According to PBE+D3(BJ), Hg₂Sb₂Te₅ [P3̄m1] (-1% biaxial strain in the (0001) plane) has an a of 4.276 Å, a cell parameter along the c axis of 16.71 Å, a density ρ of 8.049 g/cm^3, a mean NN distance of 3.015 Å, a distance from mercury to the closest atom in its first coordination shell of 3.005 Å and a longest center-to-vertex distance in the Hg coordination polyhedron of 3.042 Å.
At the PBE+D3(BJ) level, Hf₃ZrS₇Se [Cm] shows an a of 24.03 Å, a unit cell dimension b of 3.621 Å, a cell parameter along the c axis of 6.268 Å, a density ρ of 5.865 g/cm^3, a mean NN distance of 2.547 Å and a conventional-cell β of 105.1 deg.
At the DFT (PBE) level, Ta3W2Ru5 [P2/m] shows an a of 6.967 Å, a unit cell dimension b of 3.001 Å, a cell parameter along the c axis of 7.547 Å, a density ρ of 15.04 g/cm^3, a mean NN distance of 2.640 Å and a conventional-cell β of 97.85 deg.
In the lab, unstrained FeSi (P213) shows a = 4.483 Å. In the lab, unstrained FeSi (fersilicite, P213) shows a density of 5.95 g/cm³. At the DFT (r2SCAN) level, B20 iron monosilicide (-1% biaxial strain in the (111) plane) shows an a of 4.383 Å, a density ρ of 6.621 g/cm^3, a mean NN distance of 2.248 Å, a distance from iron to the closest atom in its first coordination shell of 2.243 Å, a longest center-to-vertex distance in the Fe coordination polyhedron of 2.712 Å and an out-of-plane strain ε_⊥ for the (111) orientation of 0.537 %.
According to DFT (PBEsol), Cd₅S₄Se [Imm2] (+1.2% uniaxial strain along [001]) has an a of 4.139 Å, a unit cell dimension b of 20.71 Å, a cell parameter along the c axis of 5.949 Å, a density ρ of 5.010 g/cm^3, a mean NN distance of 2.536 Å and a distance from selenium to the closest atom in its first coordination shell of 2.620 Å.
When unstrained BaTiO3 (E2_1 (perovskite type), Pm-3m) is measured, a = 3.98 Å (listed as cubic, diffraction). When unstrained BaTiO3 (cubic, Pm-3m) is measured, the density is 6.02 g/cm³. At the DFT (PBE) level, cubic barium titanate (+2% uniaxial strain along [111]) shows an a of 4.050 Å, a density ρ of 5.832 g/cm^3, a mean NN distance of 2.188 Å, a distance from oxygen to the closest atom in its first coordination shell of 2.025 Å, a longest center-to-vertex distance in the O coordination polyhedron of 2.025 Å and a strain averaged over the two transverse directions of -0.388 %.
At the DFT (PBE) level, Al₂TaNbO₈ [Cm] (-2% biaxial strain in the (010) plane) shows an a of 12.01 Å, a unit cell dimension b of 3.852 Å, a cell parameter along the c axis of 6.393 Å, a density ρ of 5.373 g/cm^3, a mean NN distance of 1.856 Å and a distance from oxygen to the closest atom in its first coordination shell of 1.790 Å.
According to DFT (PBE), TbIrCoSi₂ [P4/nmm] has an a of 4.090 Å and a cell parameter along the c axis of 9.598 Å.
According to rev-vdW-DF2, Sc₂Ge₂Te₅ [P3̄m1] has an a of 4.169 Å, a cell parameter along the c axis of 17.06 Å, a density ρ of 5.645 g/cm^3 and a mean NN distance of 2.917 Å.
When unstrained WO2 (monoclinic, P21/c) is measured, the density is 10.82 g/cm³ (X-ray density). According to DFT (PBEsol), rutile tungsten dioxide [P4₂/mnm] (-1% biaxial strain in the (110) plane) has an a of 4.936 Å, a cell parameter along the c axis of 2.644 Å, a density ρ of 11.13 g/cm^3, a mean NN distance of 1.954 Å, a distance from oxygen to the closest atom in its first coordination shell of 1.942 Å and a longest center-to-vertex distance in the O coordination polyhedron of 2.035 Å.
According to DFT (PBEsol), InGaAlN₃ [Cmc2₁] (at 2.5 GPa) has an a of 3.241 Å, a unit cell dimension b of 16.99 Å, a cell parameter along the c axis of 5.283 Å, a density ρ of 5.787 g/cm^3, a mean NN distance of 1.927 Å and a distance from aluminum to the closest atom in its first coordination shell of 1.869 Å.
Experimentally, unstrained VO2 (C4 (rutile type), P42/mnm) has a density of 4.65 g/cm³. Experimentally, unstrained VO2 (rutile, P42/mnm) has a = 4.54 Å (X-ray diffraction). At the DFT (PBEsol) level, rutile vanadium dioxide [P4₂/mnm] (-1% biaxial strain in the (001) plane) shows an a of 4.495 Å, a cell parameter along the c axis of 2.828 Å, a density ρ of 4.822 g/cm^3, a mean NN distance of 1.901 Å, a distance from oxygen to the closest atom in its first coordination shell of 1.901 Å and a longest center-to-vertex distance in the O coordination polyhedron of 1.906 Å.
At the DFT (PBEsol) level, MgSnCSe [R3m] shows an a of 3.846 Å, a cell parameter along the c axis of 20.23 Å, a density ρ of 4.499 g/cm^3 and a mean NN distance of 2.249 Å.
According to DFT (PBEsol), Al₅InGa₂Sb₂As₆ [Pm] (-2% uniaxial strain along [010]) has an a of 5.884 Å, a unit cell dimension b of 4.057 Å, a cell parameter along the c axis of 16.57 Å, a density ρ of 4.544 g/cm^3, a mean NN distance of 2.489 Å and a distance from indium to the closest atom in its first coordination shell of 2.591 Å.
According to DFT (PBEsol), ZnCdSn₂O₆ [R3] (at 10 GPa) has an a of 5.350 Å, a cell parameter along the c axis of 13.89 Å, a density ρ of 7.396 g/cm^3 and a mean NN distance of 2.030 Å.
When Fe2AlO4 (Fd-3m) is measured, a = 8.31 Å (powder XRD). At the DFT (PBEsol) level, spinel-type Fe₂AlO₄ shows an a of 8.259 Å, a density ρ of 4.778 g/cm^3, a mean NN distance of 1.868 Å, a distance from oxygen to the closest atom in its first coordination shell of 1.790 Å and a longest center-to-vertex distance in the O coordination polyhedron of 1.790 Å.